Q: What does r2SCAN+rVV10 give for P4/mmm TiAl(101) on P-3m1 MgBe2N2(0001), fit 3 (remark: this method failed a lab check: work of separation)?
A: The work of separation is 2.12 J/m².

Q: What does r2SCAN+rVV10 give for Pm-3m K3OI(100) on I-42d AgAlTe2(110)?
A: The work of separation is 1.16 J/m², the shortest distance across is 1.69 Å and the interface dipole is -2.63 eV.

Task: estimate the r2SCAN meta-GGA result for hcp Zn [P63/mmc] (no spin).
Answer: volume 14.3 Å³/atom
In the lab, Zn (P63/mmc) shows a volume of 15.21 Å³/atom (diffraction).

Task: estimate the r2SCAN meta-GGA result for Zn3TeSe2 [Cc].
Answer: formation energy -0.74 eV/atom

Q: What does r2SCAN+rVV10 give for monolayer ZrNBr stacked on monolayer MoSi2N4?
A: The binding energy is 17.2 meV/Å², the spacing is 3.38 Å and the interface dipole is 0.0223 eV.

Task: estimate the r2SCAN+rVV10 with HSE06 band edges result for Pt(001)/MgO(110).
Answer: electron barrier 3.65 eV

Q: What does r2SCAN+rVV10 give for Im-3m W(111) on P21/c BaO2H2(10-1)?
A: The shortest distance across is 1.78 Å and the interface dipole is 2.36 eV.

Task: estimate the r2SCAN+rVV10 result for hexagonal Ta2GaC(0001) on top of cubic TaN(100), fit 2.
Answer: work of separation 3.67 J/m², shortest distance across 2.17 Å and contact potential 1.93 eV

Task: estimate the r2SCAN+rVV10 with HSE06 band edges result for P-3m1 Mg3Sb2(0001) on R-3c Al2O3(01-12), fit 3.
Answer: valence offset (film less substrate) 4.80 eV and conduction offset (film less substrate) -2.87 eV

Q: What does r2SCAN+rVV10 give for tetragonal Sn(100) on top of rock-salt HoS(100), fit 2?
A: The work of separation is 1.17 J/m², the shortest distance across is 3.14 Å and the contact potential is 1.77 eV.

Q: What does TASK give for CuScSe2 [C2/m]?
A: The calculated excess of the least direct gap over the band gap in TASK is 0.06 eV.

Task: estimate the r2SCAN+rVV10 result for orthorhombic MgGeN2(100) on top of orthorhombic KCuO2(010), fit 3.
Answer: work of separation 0.459 J/m², shortest distance across 2.14 Å and interface dipole 1.93 eV

Q: What does r2SCAN+rVV10 give for tetragonal HfH2(101) on top of tetragonal AlGaAs2(100) [zincblende (110)], fit 3 (remark: this method failed a lab check: work of separation)?
A: The work of separation is 1.26 J/m².

Task: estimate the r2SCAN+rVV10 with HSE06 band edges result for P63/mmc InGaO3(0001) on I41/amd YPO4(110), fit 2.
Answer: valence offset (film less substrate) 0.665 eV and conduction offset (film less substrate) -3.91 eV

Task: estimate the r2SCAN+rVV10 result for delafossite PtCoO2(0001) on top of rhombohedral Ba3As2O8(0001), fit 2 (remark: this method failed a lab check: work of separation).
Answer: work of separation 1.14 J/m²

Q: What does r2SCAN+rVV10 with HSE06 band edges give for a film of monoclinic MgWO4(010) on trirutile ZnSb2O6(100)?
A: The valence offset (film less substrate) is 0.696 eV and the conduction offset (film less substrate) is 2.70 eV.